Computed values

Within MACE-MPA-0 (machine-learned potential), LuAl3O6 in R3 is found to have a single-crystal elastic constant C44 of 98.54 GPa, a Poisson's ratio (Voigt–Reuss–Hill average) of 0.276, a longitudinal sound speed in the polycrystalline material of 7.389 km/s, a polycrystalline transverse sound velocity of 4.109 km/s and a Debye temperature from elastic wave velocities of 637.7 K.
Within PET-OMat-S (machine-learned potential), tetragonal TaFePtNi in P4mm is found to have a single-crystal elastic constant C44 of 115.2 GPa, a Poisson's ratio (Voigt–Reuss–Hill average) of 0.325, a longitudinal sound speed in the polycrystalline material of 4.521 km/s, a polycrystalline transverse sound velocity of 2.304 km/s and a Debye temperature from elastic wave velocities of 318.0 K.
Within MACE-MPA-0 (machine-learned potential), tetragonal LiLaBi₂O₇ in I4̄m2 is found to have a single-crystal elastic constant C44 of 15.92 GPa, a Poisson's ratio (Voigt–Reuss–Hill average) of 0.268, a longitudinal sound speed in the polycrystalline material of 3.752 km/s, a polycrystalline transverse sound velocity of 2.113 km/s and a Debye temperature from elastic wave velocities of 279.0 K.
Within SevenNet-0+D3(BJ) (machine-learned potential), hexagonal Bi₂GaTlO₆ in P6̄m2 is found to have a single-crystal elastic constant C44 of 52.06 GPa.
tetragonal germania was studied in SevenNet-0 (machine-learned potential), where its single-crystal elastic constant C44 equals 117.2 GPa, its Poisson's ratio (Voigt–Reuss–Hill average) equals 0.254, its longitudinal sound speed in the polycrystalline material equals 7.666 km/s, its polycrystalline transverse sound velocity equals 4.399 km/s and its Debye temperature from elastic wave velocities equals 681.1 K. Experiment gives it a C44 of 161.5 GPa (rutile structure, 298 K), a Poisson's ratio of 0.26 (tetragonal), a longitudinal speed of sound of 8.56 km/s (rutile, 293 K, Hill average of single-crystal elastic constants, ultrasonic pulse), a transverse speed of sound of 4.85 km/s (rutile, polycrystal) and a Debye temperature of 773.3 K (rutile, 293 K, from elastic constants, Hill average of single-crystal elastic constants, ultrasonic pulse).
tetragonal KMgBi in P4/nmm was studied in PET-OMAD-S (machine-learned potential), where its single-crystal elastic constant C44 equals 9.80 GPa, its Poisson's ratio (Voigt–Reuss–Hill average) equals 0.241, its longitudinal sound speed in the polycrystalline material equals 2.825 km/s, its polycrystalline transverse sound velocity equals 1.651 km/s and its Debye temperature from elastic wave velocities equals 170.1 K. When it is measured, the Debye temperature is 212 K (single crystal, calorimetric, T^3 term of heat capacity).
Within PET-OMAD-S (machine-learned potential), Ga3AsSb2 in I-4m2 (on the lattice of In3AsSb2) is found to have a single-crystal elastic constant C44 of 27.30 GPa, a Poisson's ratio (Voigt–Reuss–Hill average) of 0.072, a longitudinal sound speed in the polycrystalline material of 3.388 km/s, a polycrystalline transverse sound velocity of 2.301 km/s and a Debye temperature from elastic wave velocities of 234.3 K.
tetragonal ordered Sn₀.₅Ge₀.₅S in P4/mmm was studied in PBE (remark: doubtful), where its single-crystal elastic constant C44 equals 25.43 GPa, its Poisson's ratio (Voigt–Reuss–Hill average) equals 0.232, its longitudinal sound speed in the polycrystalline material equals 4.829 km/s, its polycrystalline transverse sound velocity equals 2.854 km/s and its Debye temperature from elastic wave velocities equals 331.4 K.